When TiNbCo₃Al₃ (space group R3̄m) is calculated with r2SCAN, the ΔH_f is -0.21 eV atom⁻¹.

When a sheet of SnGeSe2 (+3.2% uniaxial strain in its plane, at right angles to a shortest lattice vector) is calculated with PBE, the energy relative to the unstrained structure is 1.187 meV atom⁻¹ and the uniaxial stress (tension positive) is 0.283 N/m.

We ran PBE on a 2D sheet of GeSSe (biaxial in-plane strain ε = +1%) (remark: doubtful) and found that its IP is 6.18 eV.

When Dy₄MnS₇ (space group Cm) is calculated with PBE, the lattice parameter a is 12.53 Å, the b is 3.807 Å, the unit cell dimension c is 11.46 Å and the cell angle beta (conventional cell) is 105.2 degrees.

We ran SevenNet-0 (machine-learned potential) on Al₃P₂As (space group P3m1) (-0.75% uniaxial strain parallel to [0001]) (remark: without LO-TO splitting) and found that its highest-frequency Γ mode without LO–TO splitting is 411 1/cm.

We ran PET-MAD-S 1.6 (machine-learned potential) on CuGe₄Se₂Te₃ (space group Cm) and found that its ΔH_f is -0.06 eV atom⁻¹.

When CdSnO3 (space group R32) is calculated with SevenNet-l3i5+D3(BJ) (machine-learned potential), the stiffness matrix element C44 is 44.53 GPa, the Poisson's ratio (Hill) is 0.362, the longitudinal sound velocity v_l (polycrystalline) is 5.401 km/s, the v_t (polycrystal) is 2.510 km/s and the elastic Debye temperature θ_D is 355.6 K. As measured, CdSnO3 (perovskite structure, Pnma) has a longitudinal speed of sound of 6.33 km/s (polycrystal) and a transverse speed of sound of 3.38 km/s (polycrystal).

When ordered WTaS₀.₅Se₃.₅ (space group P3m1) is calculated with MACE-MPA-0 (machine-learned potential) (remark: doubtful: it includes the strain energy of another functional's geometry), the ΔH_f is -0.69 eV atom⁻¹.

When Ga₂AlP₂As (space group P3m1) (at p = 4 GPa) is calculated with HSE06@PBE, the calculated smallest direct gap is 2.565 eV.

We ran MACE-MPA-0 (machine-learned potential) on ordered Si₀.₅Ge₀.₅O₂ (space group Cmmm) and found that its modulus of rigidity (Hill average) is 166.9 GPa, its Hill-averaged Young's modulus is 408.4 GPa, its Poisson's ratio (Hill) is 0.223, its longitudinal sound velocity v_l (polycrystalline) is 9.547 km/s, its v_t (polycrystal) is 5.700 km/s and its elastic Debye temperature θ_D is 907.3 K.

When Pb3Si5 (space group Pmm2) (+1% uniaxial strain along [100]) is calculated with PBEsol, the atomic volume is 26.6 Å3/atom.

We ran LDA (VWN) on cubic perovskite SrTiO₃ (under biaxial strain of +3% in the (001) plane, other dimensions fixed) and found that its calculated smallest direct gap is 2.017 eV. In experiments on unstrained SrTiO3 (Pm-3m), the smallest direct gap is 3.85 eV (spectroscopic ellipsometry at room temperature).